Calculated properties

monoclinic bismuth iron molybdate
functional: PBE+U
theoretical band gap E_g: 2.3 eV

scheelite calcium tungsten oxide
functional: HSEsol
enthalpy of formation: -2.7 eV per atom
measured: formation enthalpy = -2.837 eV/atom (298 K)

CsB3O5 (cesium triborate) in P212121
functional: vdW-DF-cx
theoretical band gap E_g: 5.7 eV
measured: optical gap = 7.42 eV (absorption edge)

EuPO4 (europium(III) phosphate) in P21/c
functional: rVV10
cell parameter a: 6.451 Å
b: 6.971 Å
c-axis length: 8.144 Å
lattice angle β: 126.56 °
measured: b = 6.864 Å (powder X-ray diffraction, on the paper's own axes)